According to optB88-vdW, the (100) surface of ordered InP0.6As0.4 (space group C2, No. 5) (4.7 Å slab) has a calculated energy gap of 0.00 eV. In experiments on InP0.6As0.4 (alloy, F-43m), the band gap is 0.93 eV (film, 4 K, photoluminescence). According to PET-OMat-S (machine-learned potential), BaSr2Ag6 (space group P6/mmm, No. 191) has a bulk modulus K of 32 GPa. At the r²SCAN+D3(BJ) level, a neutral Hg-on-Zn antisite (site 2 of 5) in Hg3Zn5S8 (space group Pm) (32-atom cell, from the pure elements) (remark: doubtful: it includes the strain energy of another functional's geometry) shows a ΔEf of 1.41 eV. At the HSE06 level, the (11-20) surface of Ba2AuCu (space group R3m, No. 160) (9.1 Å slab) shows a work function Φ of 2.52 eV.